| Formula | Symmetry | System | Theory | Remark | Result | lab value |
|---|---|---|---|---|---|---|
| MgCd2Zn2S5 | Imm2 | (001) in-plane biaxial strain of +1% | DFT (PBEsol) | - | energy relative to the unstrained cell 0.852 meV/atom; mean in-plane stress, positive in tension 0.616 GPa | - |
| half-Heusler LiMgAs | - | - | PET-OMAD-S (machine-learned potential) | - | volume 19.4 Å³/atom | - |
| CaZnSiTe4 | I-4 | - | SevenNet-0 (machine-learned potential) | - | energy of formation -0.53 eV/atom | - |
| Ba3CaFe2Se9 | P3m1 | - | DFT (r2SCAN) | not the ground state | net moment 0.00 μB/atom | - |
| post-perovskite MgGeO3 | Cmcm | - | revPBE0 | - | highest zone-centre vibration of the computed cell 755.7 cm⁻¹ | - |
| SrVF6 | R-3m | with the lattice vectors of BaVF6 | DFT (PBEsol) | - | computed band gap 0.00 eV | - |
| WPt3In2 | P4/mmm | - | hybrid DFT (HSE06) | - | density of states within about 0.2 eV of the Fermi level 0.457 states/eV per atom | - |
| Al2SnSi3O11 | P1 | - | r2SCAN+rVV10 | - | computed smallest direct gap 2.991 eV | - |
| Cr6MnCoSn4 | I4mm | - | DFT (LDA) | - | energy of formation 0.27 eV/atom | - |
| In4Ga3AlSb8 | P-4m2 | - | DFT (r2SCAN) | doubtful: the gap is so narrow that the bands may be inverted | mean electron mass 0.02 m_e | - |
| MgV2O6 | C2/m | at 16 GPa | DFT (r2SCAN) | without LO-TO splitting | top optical phonon 976 cm-1 | MgV2O6 (monoclinic brannerite-type, C2/m) at ambient pressure: highest zone-centre phonon = 922 cm⁻¹ (powder, 300 K, Raman) |
| InGaAlN3 | P3m1 | (11-20) in-plane biaxial strain of -3% | PET-OMat-S (machine-learned potential) | - | mean lattice thermal conductivity at 300 K 64.44 W/(m K); lattice thermal conductivity across the c axis at 300 K 76.85 W/(m K); lattice thermal conductivity along the c axis at 300 K 39.62 W/(m K); mean lattice thermal conductivity at 300 K with a single isotope of each element 66.17 W/(m K) | - |
| CsSbO2 | C2/c | - | DFT (PBEsol) | - | shear modulus (Hill average) 10.78 GPa; Young's modulus (Hill average) 28.06 GPa; Poisson's ratio (Hill average) 0.302; longitudinal speed of sound in a polycrystal 2.733 km/s; transverse speed of sound in a polycrystal 1.456 km/s | - |
| PbSiS2Se2 | C2 | - | DFT (PBEsol) | - | elastic Debye temperature 150.8 K | - |
| TaPt | R-3m | - | DFT (PBEsol) | without LO-TO splitting | top optical phonon 151 cm-1 | - |
| ScSe | P6_3/mmc | - | DFT (LDA) | - | energy of formation -1.75 eV/atom | - |
| CdGa2Se4 | P-42m | - | DFT (PBEsol) | - | lowest optical phonon at the zone centre (negative if imaginary) 57.43 cm⁻¹ | - |
| LiInSe2 | P-4m2 | - | PET-MAD-S 1.6 (machine-learned potential) | - | shear modulus (Hill average) 16.51 GPa; Young's modulus (Hill average) 42.93 GPa; elastic constant C11 73.29 GPa; elastic constant C12 13.68 GPa; elastic constant C13 26.40 GPa; elastic constant C33 45.38 GPa | - |
| Be3CdS3Se | R3m | - | DFT (PBEsol) | - | elastic constant C13 42.64 GPa; elastic constant C33 188.1 GPa; elastic constant C44 32.11 GPa; Poisson's ratio (Hill average) 0.278; longitudinal speed of sound in a polycrystal 5.887 km/s; transverse speed of sound in a polycrystal 3.267 km/s | - |
| ZnSe | - | uniaxial strain ∥ [111]: +3% | DFT (PBEsol) | doubtful: two programs disagree under PBEsol | lattice thermal conductivity across the c axis at 300 K 16.39 W/(m K) | unstrained ZnSe (F-43m): thermal conductivity = 0.19 W/(cm K) (298 K) |
| Sn2InN | R3m | - | AM05 | doubtful: it includes the strain energy of another functional's geometry | energy of formation 0.20 eV/atom | - |
| Hf3TaAs | Pm-3m | - | SOGGA | without LO-TO splitting | top optical phonon 393 cm-1 | - |
| Ta6Te3S | Amm2 | -3% strain along the [010] axis, no transverse cell relaxation | vdW-DF | - | density of states within about 0.2 eV of the Fermi level 0.579 states/eV per atom | - |
| L12 Ni3Ge | - | (111) in-plane biaxial strain of -1.5% | rSCAN | doubtful: the average over energy may be far from the value at the Fermi level itself, and can even change the other way | density of states within about 0.2 eV of the Fermi level 0.561 states/eV per atom | - |
| Ag2Ga2SeSTe2 | C2 | - | hybrid DFT (HSE06) | - | lattice constant a 12.81 Å; lattice constant b 6.296 Å; lattice constant c 6.027 Å; density 5.551 g/cm³; mean distance to the nearest neighbour 2.480 Å; β of the conventional cell 117.4 ° | - |
| PtSeSO8 | Cm | (010) in-plane biaxial strain of -1.6% | rVV10 | - | computed smallest direct gap 1.824 eV | - |
| AgAlS2 | P4_2/m | - | PBEsol+D3(BJ) | doubtful: it relaxed to a cell whose proportions differ from the given one's by over 8% | energy of formation -0.65 eV/atom | - |
| Cs2MgSnCl6 | Fm-3m | - | hybrid DFT (HSE06) | - | energy of formation -1.77 eV/atom | - |
| Zr2GeN | P6_3/mmc | - | SevenNet-l3i5 (machine-learned potential) | - | energy of formation -1.28 eV/atom | - |
| LuYO3 | P21/m | - | hybrid DFT (HSE06) | - | elastic Debye temperature 306.0 K | - |
| Cd3ZnTe4 | P3m1 | - | HISS | - | lowest optical phonon at the zone centre (negative if imaginary) 27.19 cm⁻¹ | - |
| Cu2CdGeSeTe3 | Cm | (001) in-plane biaxial strain of +1.5% | hybrid DFT (HSE06) | - | volume 27.8 Å³/atom | - |